Crystal & Space group & System & experimental value & Theory & Remark & Result \\
\hline
Y5InN6 & P2/m & +1.6% biaxial strain in the (010) plane & - & hybrid DFT (HSE06) & - & computed energy gap 1.59 eV \\
Ga₃NPSb & P3m1 & - & - & DFT-LDA & - & E_f -0.09 eV per atom \\
Ti-Ta-Mo-Ru compound TiTaMoRu₃ & P3m1 & - & - & DFT (PBEsol) & - & lowest ω_opt(Γ) (< 0 if imaginary) 92.78 1/cm \\
CsVOBrCl₃ & P1 & -2% biaxial strain in the (100) plane & - & DFT (r2SCAN) & without LO-TO splitting & top zone-centre optical mode 1063 1/cm \\
rock-salt ZnO & Fm-3m & +1.5% uniaxial strain along [001], other dimensions held & unstrained ZnO (wurtzite, P63mc): band gap 3.35 eV (300 K, direct) & DFT-LDA & - & computed energy gap 1.01 eV \\
Y-Ag compound Y₅Ag & P4/mmm & - & - & vdW-DF3-opt1 & - & computed energy gap 0.00 eV \\
Li2RuGa3 & R-3m & - & - & optB88-vdW & - & density of states N(E) averaged over approximately EF ± 0.4 eV 0.339 states/eV per atom \\
LaSr4 & R-3m & - & - & DFT-LDA & - & density of states N(E) averaged over approximately EF ± 0.2 eV 1.181 states/eV per atom \\
AuCuSc₂Te₄ (gold copper scandium telluride) & I-42m & - & - & DFT (PBEsol) & - & orientationally averaged effective hole mass (harmonic average) 0.821 m_0 \\
CoRh₃S₈ (cobalt rhodium sulfide) & R-3m & - & - & v2-sregTM & - & density of states N(E) averaged over approximately EF ± 0.4 eV 0.904 states/eV per atom \\
InB₄AsSb₄ & R3m & - & - & DFT (r2SCAN) & - & lowest ω_opt(Γ) (< 0 if imaginary) 14.35 1/cm \\
CdZnSeTe & Pmm2 & +3% biaxial strain in the (001) plane, other dimensions held & - & PET-MAD-S 1.6 (machine-learned potential) & - & strain energy Es 14.95 meV atom⁻¹; average of the two in-plane principal stresses (tension taken as positive) 2.636 GPa \\
MgCdHg₄Te₆ (magnesium cadmium mercury telluride) & P3m1 & - & - & MS0 & doubtful: it includes the strain energy of another functional's geometry & E_f -0.40 eV per atom \\
Rb₂NaAsBr₂Cl₄ & I4/mmm & - & - & DFT (r2SCAN) & - & computed Eg (direct) 3.314 eV \\
W₄C₂SiGe & P-6m2 & - & - & hybrid DFT (HSE06) & - & density of states N(E) averaged over approximately EF ± 0.2 eV 0.398 states/eV per atom; Voigt–Reuss–Hill shear modulus 90.61 GPa; polycrystalline Young's modulus (Hill) 244.3 GPa; elastic stiffness constant C11 370.0 GPa; elastic stiffness constant C12 187.3 GPa; elastic stiffness constant C13 229.2 GPa \\
LaCuSe₂ (lanthanum copper selenide) & Pmma & on the lattice of LaCuS2 & - & hybrid DFT (HSE06) & - & computed Eg (direct) 1.056 eV \\
Si4GeSn3 & P2 & - & - & AM05 & - & density of states N(E) averaged over approximately EF ± 0.2 eV 0.035 states/eV per atom \\
MgBeCd₄Se₂Te₄ & C2 & - & - & hybrid DFT (HSE06) & doubtful: it includes the strain energy of another functional's geometry & enthalpy of mixing ΔH_mix from the Imm2 end members BeCd₂SeTe₂ and MgCd₂SeTe₂ -10.92 meV atom⁻¹ \\
Ba₄SbAs₃O₁₄ & C2/m & - & - & r2SCAN+D3(BJ) & doubtful: it includes the strain energy of another functional's geometry & enthalpy of mixing ΔH_mix from the Imma end members Ba₂Sb₂O₇ and Ba₂As₂O₇ -15.74 meV atom⁻¹ \\
Zr-Ag-In compound Zr₂AgIn & Cmmm & - & - & DFT-LDA & - & atomic volume 19.7 Å^3/atom \\
NaRhTe₂ (sodium rhodium telluride) & P-3m1 & - & - & DFT (PBEsol) & - & bulk elastic modulus 47 GPa \\
Cr-Fe-Ir compound CrFe₂Ir₉ & P-3m1 & - & - & DFT (r2SCAN) & - & degree of spin polarisation around EF 32.79 %; highest phonon frequency at q = 0 for the cell used in the calculation 231.9 1/cm; maximum local spin moment 3.318 Bohr magnetons \\
Mg4RhPd2Au & R-3m & +2% uniaxial strain along [0001], other dimensions held & - & r2SCAN+SOC & - & density of states N(E) averaged over approximately EF ± 0.2 eV 0.405 states/eV per atom; strain energy Es 3.601 meV atom⁻¹; σ_uniaxial (tensile > 0) 3.575 GPa \\
NaH & R3m & - & NaH (Fm-3m): volume 14.53 Å³/atom (diffraction) & MS1 & - & atomic volume 13.9 Å^3/atom \\